Computed values

monoclinic silver orthovanadate by PBE+D3 -> lattice constant a 9.974 Å, lattice constant b 5.034 Å, lattice constant c 10.166 Å, cell angle β 115.38 degrees [observed: a = 10.176, b = 4.978, c = 10.214 Å (single crystal, 100 K, single-crystal X-ray diffraction, on the paper's own axes)]
wolframite indium tantalate [No. 13] by SCAN -> bulk modulus 183 GPa [observed: bulk modulus = 179 GPa (wolframite)]
fluorite calcium fluoride, on the r2SCAN structure by r2SCAN with independent particles and HSE06's gap, at long wavelengths -> refractive index 1.46, birefringence 0.000 [observed: refractive index = 1.43 (fluorite, at 1000 nm); CaF2 (Fm-3m): size of the birefringence = 0.0025 (evaporated film, from columnar microstructure, optic axis normal to film)]
CsGdHgSe3 [No. 63] by rVV10 -> volume 32.2 Å³/atom [observed: volume = 31.44 Å³/atom (153 K, diffraction)]
tungsten (W) [No. 229] by rev-vdW-DF2 -> isotropic shear modulus 153 GPa, isotropic Young's modulus 396 GPa, isotropic Poisson's ratio 0.291, elastic constant C11 536 GPa, elastic constant C12 207 GPa, elastic constant C13 207 GPa [observed: shear modulus = 150 GPa (soft), Young's modulus = 410 GPa (bcc), Poisson's ratio = 0.28 (bcc), C11 = 502 GPa (single crystal, 298 K), C12 = 198 GPa (bcc, single crystal, 298 K)]
thorium oxytelluride (ThOTe) [No. 129], on the r2SCAN structure by r2SCANh (remark: it relaxed far from the starting structure) -> calculated band gap 1.59 eV [observed: optical gap = 1.45 eV (at an unstated temperature, by optical absorption, on a single crystal)]
platinum diselenide (PtSe2) [No. 164] by vdW-DF-cx (remark: without LO-TO splitting) -> highest zone-center phonon 215 cm-1
Gd3Ga5O12 [Ia-3d] by optB88-vdW -> isotropic shear modulus 78.9 GPa, isotropic Young's modulus 203 GPa, isotropic Poisson's ratio 0.287, elastic constant C11 259 GPa, elastic constant C12 109 GPa, elastic constant C13 109 GPa [observed: shear modulus = 88.41 GPa (garnet, single crystal, 293 K, Hill average of single-crystal constants, adiabatic, ultrasonic pulse), Young's modulus = 225 GPa (garnet, single crystal, average from measured elastic constants, Brillouin scattering), Poisson's ratio = 0.28 (garnet, single crystal), C11 = 285.7 GPa (garnet, single crystal, 293 K, sample labelled [100]), C12 = 114 GPa (garnet, single crystal, 298 K)]
chalcopyrite silver aluminum telluride by RPBE -> formation energy -0.38 eV/atom
Cs3Sb2Br9 [P-3m1] by PBE0 -> formation energy -1.30 eV/atom
potassium tetrasilicate (K2Si4O9) [No. 176] by optB88-vdW -> formation energy -2.82 eV/atom [observed: K2Si4O9 (phase not stated): formation enthalpy = -1035 kcal/mol (298 K, crystalline, from the elements)]
alpha-zinc molybdate by r2SCAN+D3 (remark: D3 may have made this false) -> static dielectric constant 8.3 [observed: static permittivity = 8.67 (ceramic, microwave frequency)]
Sc3CrO6 [No. 148] by AM05 (remark: without LO-TO splitting) -> highest zone-center phonon 674 cm-1
C15 CsBi2 by DFT-LDA -> volume 35.9 Å³/atom
L21 Ni2NbAl by PBE+D3 -> formation energy -0.46 eV/atom
osmium tetroxide (OsO4) [No. 15] by rVV10 -> lattice constant a 9.259 Å, lattice constant b 4.409 Å, lattice constant c 8.436 Å, cell angle β 116.56 degrees